DFT results

## HfNbCrN3 [P3m1], neutral N vacancy (next to 3 Cr), 24-atom cell
DFT-PBE results
remark: doubtful: the cells may differ in a second way, such as a distortion that only some of them made, so their differences needn't come from the stated change
density of states within about 0.4 eV of the Fermi level: 0.397 states/eV per atom
spin polarisation near the Fermi level: -4.31 %
net spin moment of the cell: 8.038 μB
largest spin moment on one atom: 2.019 μB

## ordered Cd$_{0.5}$Hg$_{0.5}$I$_{2}$ [P$\bar{4}$m2], neutral missing Cd atom (v$_{\mathrm{Cd}}$), 24-atom cell
HSE06@PBE results
calculated gap between filled and empty levels: 1.473 eV

## tetragonal Pt$_{2}$Si
SevenNet-l3i5 (machine-learned potential) results
remark: doubtful
volume: 16 Å³/atom
measured: volume = 15.49 Å³/atom (diffraction)

## TaSiC$_{2}$ [R3m]
DFT-PBEsol results
density of states within about 0.4 eV of the Fermi level: 0.341 states/eV per atom

## Cr$_{2}$MoO$_{9}$ [Cmmm]
DFT-PBE results
formation energy: -1.5 eV/atom

## W$_{2}$AlN(10$\bar{1}$0) [P6$_{3}$/mmc], 12.3 Å film
DFT-PBE results
density of states within about 0.2 eV of the Fermi level: 0.512 states/eV per atom

## Mo(110), 11.1 Å film
DFT-PBEsol results
work function: 4.6 eV
measured: work function = 4.95 eV ((110) face)

## TaVS$_{4}$ [P$\bar{6}$m2]
DFT (LDA) results
density of states within about 0.4 eV of the Fermi level: 0.640 states/eV per atom
spin polarisation near the Fermi level: -5.93 %
largest spin moment on one atom: 0.507 μB

## EuIn$_{2}$Bi$_{2}$(10$\bar{1}$0) [P$\bar{3}$m1], 4.6 Å film
DFT-PBEsol results
largest spin moment on one atom: 6.832 μB

## NbO$_{2}$(100) [C2/m], 6.1 Å film
DFT-PBEsol results
work function: 2.8 eV

## Mo2N [R-3m]
DFT-PBEsol results
lattice constant a: 2.876 Å
lattice constant c: 14.78 Å
density: 9.687 g/cm³
mean distance to the nearest neighbour: 2.128 Å
shortest distance between two atoms: 2.128 Å
measured: Mo2N (phase not stated): density = 9.46 g/cm³

## WMo2ReSe8 [Imm2], P substituting for Se (site 3 of 4), 6.25% P
r2SCAN+SOC results
density of states within about 0.4 eV of the Fermi level: 0.215 states/eV per atom